C6H11N7O4 (P-1): theory against experiment

Volume
- calculated, r²SCAN+rVV10: 8.33 Å³/atom
- experiment: 8.83 Å³/atom (293 K, diffraction)